Crystal  Symmetry  Case  Theory  Remark  Result  observed
tetragonal Ag$_2$Au  I4/mmm  +2% (001) biaxial strain  EAM (force field)  -  atomic volume 17.0 Å³ per atom  -
rhombohedral N$_3$Na  R$\bar{3}$m  -  HSE06  -  lattice parameter a 3.676 Å; c-axis length 15.25 Å; crystal density 1.815 g/cc; mean NN distance 1.510 Å  a = 3.646, c = 15.223 Å (diffraction), density 1.8 g/cm³
MnZn3Te4  P-42m  -  HSE06  -  net magnetic moment μ 0.00 μB per atom  -
rhombohedral Mg5SSeTe3  R3m  -  r2SCAN  -  hole effective mass (harmonic mean over directions) 0.535 m₀  -
monoclinic Ge$_2$Si$_7$Sn  Cm  -  PBEsol  -  bulk elastic modulus 81 GPa  -
rhombohedral AlAu$_2$F$_6$Na  R$\bar{3}$  -  r2SCAN+rVV10  -  atomic volume 12.5 Å³ per atom  -
tetragonal BiCa$_2$K$_2$Sb  P4mm  -  r2SCAN  -  ΔH$_f$ -0.93 eV per atom  -
triclinic HfSe$_3$Sr  P$\bar{1}$  fixed BaHfSe$_3$ cell  r2SCAN  without LO-TO splitting  highest-frequency Γ mode without LO–TO splitting 220 cm^-1  -
tetragonal Ge$_2$Ti$_3$Zr  I4mm  -  r2SCAN  -  ρ × λ parallel to the c axis 13.86 10⁻¹⁶ Ω m²  -
RbHgBiCl6  P312  -  PBEsol  -  Hill-averaged shear modulus G$_H$ 4.44 GPa; polycrystalline Young's modulus (Hill) 11.96 GPa; elastic constant C$_{11}$ 26.40 GPa; elastic constant C$_{12}$ 15.96 GPa; elastic constant C$_{13}$ 9.60 GPa; elastic constant C$_{33}$ 11.10 GPa  -
tetragonal Nb$_2$Pt  I4/mcm  +1.6% biaxial (001) strain at constant perpendicular cell length  PBEsol  without LO-TO splitting  highest-frequency Γ mode without LO–TO splitting 262 cm^-1  -
triclinic F$_5$H$_2$In  P1  -  r2SCAN+D3(BJ)  without LO-TO splitting  highest-frequency Γ mode without LO–TO splitting 2989 cm^-1  -